A (2 1 1)-oriented surface of TiNiCu₂ in Pmmn (no spin) was studied in DFT (r2SCAN), where its surface energy equals 2.10 J m⁻².
Within PBEsol ΔSCF, scaled to measurement, BaGdO₂F in Imma is found to have a position of the lowest-energy 4f-5d absorption band of trivalent cerium of 3.12 eV and a photon energy of Ce(III) 5d-4f luminescence of 2.03 eV.
ordered Li₂MgHf₀.₅Zr₁.₅N₄ in R-3m was studied in hybrid DFT (HSE06), where its theoretical band-gap energy (incl. SOC) equals 2.38 eV.
HgW₂Se₂S₂ in P-3m1 was studied in hybrid DFT (HSE06), where its theoretical minimum direct band gap equals 0.37 eV and its theoretical band-gap energy (incl. SOC) equals 0.34 eV.
Ga₂N in Cm was studied in DFT (r2SCAN), where its formation energy from the elements equals -0.34 eV/atom.
Ti₂InB₂ in P-6m2 was studied in DFT (r2SCAN), where its weighted surface energy γ̄ (Wulff shape) equals 2.17 J m⁻², its Wulff shape flatness equals 1.17, its elongation of the equilibrium crystal shape equals 1, its Wulff shape sphericity Ψ equals 0.95 and its E_form (5 nm NP) equals -0.576 eV/atom.
As measured, TiO2 (rutile, P42/mnm) has a formation enthalpy of -942 kJ/mol (298 K). TiO₂ in P6₂22 was studied in hybrid DFT (HSE06), where its formation energy from the elements equals -3.14 eV/atom.
In experiments on Ga2O3 (C2/m), the smallest direct gap is 4.9 eV (β, ARPES), the band gap is 4.8 eV and the density is 5.9 g/cm³ (β). Within hybrid DFT (HSE06), beta-Ga2O3 in C2/m is found to have a theoretical minimum direct band gap of 4.17 eV, a theoretical band-gap energy (incl. SOC) of 4.17 eV, a ρ of 5.91 g cm⁻³ and a ΔE vs. competing phases of -267 meV atom⁻¹.
Within DFT (r2SCAN), Y₂O₂(CO₃) in Cmcm is found to have a net magnetization of 0.00 μB/atom.
NaPb₁₄GdS₁₆ in Fmm2 was studied in r2SCAN+rVV10, where its formation energy from the elements equals -0.84 eV/atom.
LaInS2 in R-3m was studied in hybrid DFT (HSE06), where its theoretical minimum direct band gap equals 2.73 eV, its ρ equals 4.54 g cm⁻³ and its ΔE vs. competing phases equals 115 meV atom⁻¹.
Ba₁₃Nb₁₄O₄₂ in P-1 was studied in DFT (r2SCAN), where its net magnetization equals 0.00 μB/atom.
Zr₁₅WO₉N₁₆ in R3 was studied in DFT (r2SCAN), where its formation energy from the elements equals -2.32 eV/atom.
Within DFT (r2SCAN), the (10-2) surface of Ba3Sr6Mg6Cu6As4P8 in C2/m is found to have a surface energy of 0.78 J m⁻².
La2In5Te2 in I4/mmm was studied in r2SCAN+rVV10, where its net magnetization equals 0.00 μB/atom.
CuGa₃O₅ in P-6m2 was studied in r2SCAN+U+rVV10, where its ρ equals 6.13 g cm⁻³ and its ΔE vs. competing phases equals 66 meV atom⁻¹.
A (11-20)-oriented surface of MnNi₂Al₃ in P-3m1 was studied in DFT (r2SCAN), where its work function Φ equals 4.67 eV.
AgCd₂AlSe₄ in I-42m was studied in hybrid DFT (HSE06), where its theoretical band gap equals 1.86 eV.
The (110) surface of NiRh2Bi6 in Pnnm (no spin) was studied in DFT (r2SCAN), where its work function Φ equals 4.10 eV.
Within DFT (r2SCAN), Sr2Th2FeIr5 in C2/m is found to have a cell volume per atom of 21.9 Å^3/atom.
orthorhombic InS in Pnnm was studied in DFT (PBEsol), where its shallow-donor binding energy in the hydrogenic effective-mass approximation equals 11.6 meV, its effective donor Bohr radius aD equals 32.9 angstrom and its total (electronic + ionic) dielectric constant ε0 for screening of a point charge equals 18.6.
A (3-2-12)-oriented surface of CoNi₆N in R-3 was studied in DFT (r2SCAN), where its surface energy equals 2.00 J m⁻².
Within r2SCAN+rVV10, Ac₃GeTe₂ in I4/mmm is found to have a ρ of 7.63 g cm⁻³, a ΔE vs. competing phases of 54 meV atom⁻¹, an E_coh per atom of 4.99 eV/atom and a DOS(EF) of 0.44 per eV per atom.
Within r2SCAN+U+rVV10, Cu14MgO16 in P-1 is found to have a ρ of 6.20 g cm⁻³ and a ΔE vs. competing phases of 54 meV atom⁻¹.
Within r2SCAN+rVV10, Cs₃SbO₄ in Pnma is found to have a formation energy from the elements of -1.77 eV/atom.
Sc₂Ti₂Cu₂C₃ in P-3m1 was studied in DFT (r2SCAN), where its ρ equals 5.02 g cm⁻³, its ΔE vs. competing phases equals 140 meV atom⁻¹, its E_coh per atom equals 5.87 eV/atom and its DOS(EF) equals 0.27 per eV per atom.
Within DFT (r2SCAN), Sr₇Ca₂O₉ in P2/m is found to have a cell volume per atom of 16.8 Å^3/atom.
Within r2SCAN+U, Mg₁₀Mn₃O₁₆ in C2/m is found to have an incompressibility of 159 GPa.
Within DFT (r2SCAN), MgGa₂SiN₄ in I-42m is found to have an incompressibility of 194 GPa.
Ba₆Sr₄V₆O₂₅ in P1 was studied in hybrid DFT (HSE06), where its theoretical band gap equals 3.68 eV.
NaLaHf₂S₆ in C2/m was studied in DFT (r2SCAN), where its formation energy from the elements equals -1.90 eV/atom.
Ca₄Ni₃O₁₀ in Pbca was studied in DFT (r2SCAN), where its cell volume per atom equals 10.6 Å^3/atom.